{"formula": "cubic ZrNbMoIr", "sg": "F-43m, no. 216", "xc": "PBEsol", "phonon-limited resistivity at 300 K [μΩ cm]": 16.7}
{"formula": "monoclinic PS", "sg": "C2/c, no. 15", "case": "P = 3 GPa", "xc": "HSE06+D3", "longest distance from P to its first shell of neighbours [Å]": 2.317, "change in volume [%]": -18.81}
{"formula": "PbSe", "sg": "P63/mmc", "xc": "PBEsol", "volume [Å³/atom]": 28.8, "measured": "PbSe (Fm-3m): volume 28.45 Å³/atom (120 K, diffraction)"}
{"formula": "monoclinic RbKSb2S4", "sg": "C2, no. 5", "case": "under biaxial strain of +0.8% in the (001) plane", "xc": "DD-RSH-CAM", "calculated smallest direct gap [eV]": 3.128}
{"formula": "wolframite nickel(II) tungstate", "case": "under biaxial strain of -1% in the (001) plane", "xc": "SevenNet-0 (machine-learned potential)", "remark": "not the ground state; without LO-TO splitting", "top optical phonon [cm-1]": 830, "measured": "unstrained NiWO4 (P2/c): highest zone-centre phonon 887 cm⁻¹ (powder, Raman scattering)"}
{"formula": "Ca6Se5", "sg": "C2/m", "xc": "r2SCAN", "energy of formation [eV/atom]": -2.07}
{"formula": "tetragonal Sr4PbO5", "sg": "I4, no. 79", "xc": "r2SCAN", "remark": "doubtful", "hole mass (harmonic mean over directions) [m_e]": 0.853}
{"formula": "cubic Ca3SnSe4", "sg": "Pm-3m, no. 221", "xc": "BEEF-vdW", "calculated band gap [eV]": 0.47}
{"formula": "orthorhombic Ga2AlNP2", "sg": "Imm2, no. 44", "case": "under biaxial strain of -2% in the (001) plane", "xc": "PBEsol", "volume [Å³/atom]": 16.3}
{"formula": "InAl2N3", "sg": "P3m1", "case": "+0.75% biaxial strain in the (10-10) plane", "xc": "PBEsol", "volume [Å³/atom]": 12.2}
{"formula": "monoclinic LaBiO2Se", "sg": "P21/m, no. 11", "xc": "r2SCAN", "calculated band gap [eV]": 2.65}
{"formula": "gamma-gallium(II) selenide", "case": "under +1.5% shear between [11-20] and [1-100]", "xc": "HISS", "calculated smallest direct gap [eV]": 2.283, "measured": "unstrained GaSe (R3m): band gap 2.1 eV (Photoluminescence)"}